First-principles data

According to DFT-PBEsol, CaGeN2 [R-3m] has a calculated minimum vertical band gap of 1.711 eV.
According to DFT (LDA), hcp yttrium [P63/mmc] has a N(E) within ~0.2 eV of E_F of 1.909 states/eV per atom and a mean magnitude of the group velocity on the Fermi surface of 2.656 10⁵ m/s.
At the DFT-PBEsol level, CaMgO2 [R-3m] shows a formation enthalpy of -2.8 eV atom⁻¹.
According to DFT-PBEsol, AlB6Ti2 [R-3m] has a longitudinal wave velocity of the polycrystalline aggregate of 11.37 km s⁻¹, a polycrystalline transverse sound velocity of 7.289 km s⁻¹ and a Debye temperature from elastic wave velocities of 1174 K.
When Li3Sb (Fm-3m) is measured, a = 6.56 Å (β, cubic) and the density is 3.29 g/cm³ (β). According to DFT-r2SCAN, cubic lithium antimonide has a lattice constant a of 6.532 Å, a D_calc of 3.398 g/cm3 and an average distance from each atom to its closest neighbor of 2.828 Å.
According to DFT-r2SCAN, B2 LaMg [Pm-3m] (remark: without LO-TO splitting) has an ω_max(Γ) of 201 1/cm.
At the DFT-PBEsol level, BeS2Zn [P-4m2] shows a calculated VBM–CBM gap of 2.9 eV.
According to DFT-PBE, NiAs-type nickel(II) telluride has a N(E) within ~0.2 eV of E_F of 0.683 states/eV per atom, a Voigt–Reuss–Hill shear modulus of 36.72 GPa, a Hill Young's modulus E_H of 98.23 GPa, an elastic tensor component C11 of 158.7 GPa, an elastic tensor component C12 of 81.29 GPa and an elastic tensor component C13 of 71.20 GPa.
As measured, unstrained SiC (cubic, F-43m) has an electron mass of 0.345 m_e (average mass at X valley). According to SCAN, 3C-SiC [F-43m] (+3% biaxial strain in the (110) plane) has a m_e* of 0.30 m_e.
According to DFT (LDA), fluorite-type germania has an energy difference ΔE vs. the rutile-type polymorph of 708.6 meV per atom.
At the DFT-PBEsol level, Nb2TaW [Fm-3m] (on the lattice of TaWMo2) shows a λ of 0.564 and an electron mean free path λ (300 K) of 7.384 nm.
At the DFT (LDA) level, CsRb3F4 [Pm-3m] (remark: doubtful) shows a reciprocal of the direction-averaged inverse hole effective mass of 1.343 m_e.
When unstrained ZnSe0.5Te0.5 (alloy, F-43m) is measured, the band gap is 2.12 eV. At the PBE0@PBE level, SeTeZn2 [P-4m2] (-1.2% biaxial strain in the (001) plane) shows a calculated VBM–CBM gap of 2.6 eV.
In the lab, CaC2 (I4/mmm) shows a highest zone-centre phonon of 1860 cm⁻¹ (powder). According to PET-OMAD-S (machine-learned potential), calcium acetylide [I4/mmm] (remark: without LO-TO splitting) has an ω_max(Γ) of 1856 1/cm.
At the GW (G₀W₀@PBE) level, parascandolaite (potassium magnesium trifluoride) (+0.8% biaxial strain in the (001) plane) shows a calculated minimum vertical band gap of 11.62 eV.
Experimentally, unstrained CsBr (CsCl type, Pm-3m) has a band gap of 7.3 eV (mostly low-temperature values). According to AM05, cesium bromide [Pm-3m] (on the lattice of CsCl) has a calculated VBM–CBM gap of 5.0 eV.
According to DFT (LDA), LaNi2Si2 [I4/mmm] has a N(E) within ~0.2 eV of E_F of 0.790 states/eV per atom.
At the DFT-PBEsol level, L10 titanium aluminide (at 10 GPa) shows a N(E) within ~0.2 eV of E_F of 0.858 states/eV per atom, a mean magnitude of the group velocity on the Fermi surface of 3.876 10⁵ m/s, an intraband plasma frequency ω_p (isotropic average) of 5.213 eV, a Drude plasma frequency for light polarized in the basal plane of 5.383 eV, a c-axis Drude plasma frequency of 4.856 eV and an orientationally averaged ρλ figure of merit of 8.056 10⁻¹⁶ Ω m².
At the MS2 level, TaC [P-62m] shows a N(E) within ~0.2 eV of E_F of 0.619 states/eV per atom.
When BeF2 (P6222) is measured, the volume is 12.43 Å³/atom (diffraction). According to DFT (LDA), beta-quartz-type beryllium fluoride has a volume of 12 Å³/atom.
Experimentally, unstrained AlCTi2 (Cr2AlC type, P63/mmc) has a = 3.04 Å. Experimentally, unstrained AlCTi2 (P63/mmc) has a density of 4.11 g/cm³ (theoretical density from lattice parameters). According to DFT-PBEsol, AlCTi2 MAX phase [P63/mmc] (-1.5% biaxial strain in the (0001) plane) has a lattice constant a of 2.992 Å, a unit-cell parameter c of 13.73 Å, a D_calc of 4.204 g/cm3, an average distance from each atom to its closest neighbor of 2.272 Å, a shortest Al nearest-neighbour distance of 2.863 Å and a maximum first-shell bond length around aluminum of 2.992 Å.
At the PBE0@PBE level, AlBaHSi [P3m1] (-1.6% uniaxial strain along [0001]) shows a calculated VBM–CBM gap of 1.7 eV.
According to DFT-PBEsol, CdMgTe2 [P3m1] has a volume of 34 Å³/atom.
According to DFT-PBEsol, Ta2VN3 [P-6m2] has a volume of 10 Å³/atom.